DFT results

At the PET-OMAD-S (machine-learned potential) level, rhombohedral Al4C3 (at a pressure of 5 GPa) shows a GH of 108.4 GPa, a Hill-averaged Young's modulus of 270.6 GPa, an elastic tensor component C11 of 333.5 GPa, an elastic tensor component C12 of 152.2 GPa, an elastic tensor component C13 of 63.88 GPa and an elastic tensor component C33 of 386.2 GPa. At the DFT (r2SCAN) level, Al [Fm-3m] (-1.5% biaxial strain in the (001) plane) (remark: doubtful: the k-mesh, or the interpolation on it, may be too coarse) shows a phonon-limited in-plane resistivity ρab at 300 K of 1.937 μΩ·cm, a phonon contribution to the c-axis resistivity at 300 K of 1.917 μΩ·cm, an e-ph coupling constant of 0.347 and a mean free path of electrons at 300 K of 30.12 nm. In the lab, unstrained Al (Fm-3m) shows a resistivity of 2.67 μΩ cm (bulk), a resistivity of 2.655 μΩ cm (293 K, 99.96% pure) and an electron–phonon coupling constant of 0.38 (by McMillan's formula, inverted McMillan formula from Tc and the Debye temperature). At the vdW-DF-cx level, TiNbC [No. 156] shows a DOS near EF (about ±0.2 eV) of 0.943 states/eV per atom and a mean Fermi velocity ⟨vF⟩ of 2.683 10⁵ m/s. According to PBEsol0, GeSiC2 [P-4m2] has a theoretical lowest direct band-gap energy E_dir of 3.275 eV. According to DFT-PBE, AlBN2 [No. 115] has a GH of 177.6 GPa, a Hill-averaged Young's modulus of 433.2 GPa, a highest Γ-point phonon frequency of the simulation cell of 927.1 1/cm, a Poisson's ratio from the Hill-averaged bulk and shear moduli of 0.220, a polycrystalline longitudinal sound velocity of 12.18 km s⁻¹ and a speed of sound (shear waves, polycrystal) of 7.296 km s⁻¹. At the DFT-PBEsol level, rock-salt SrTe [No. 225] (biaxially strained by +2.4% in the (111) plane) shows an a of 6.664 Å, a D_calc of 4.838 g cm⁻³, a mean distance to the closest neighbouring atom of 3.332 Å, a minimum first-shell distance around Sr of 3.332 Å, a maximum first-shell bond length around strontium of 3.332 Å and an out-of-plane strain ε⊥ for the (111) orientation of -2.262 %. When unstrained SrTe (rock salt, Fm-3m) is measured, a = 6.65 Å. When unstrained SrTe (rock-salt, Fm-3m) is measured, the density is 4.83 g/cm³. According to DFT-PBEsol, cubic ZnTe has a D_calc of 5.747 g cm⁻³, a mean distance to the closest neighbouring atom of 2.626 Å, an a of 6.064 Å and a Zn-site bond length averaged over the 4 nearest neighbours of 2.626 Å. As measured, it has a density of 5.65 g/cm³ (zincblende, 300 K) and a = 6.089 Å. At the MACE-MPA-0 (machine-learned potential) level, ZnSe [No. 225] shows an E − EZB of 294.6 meV per atom.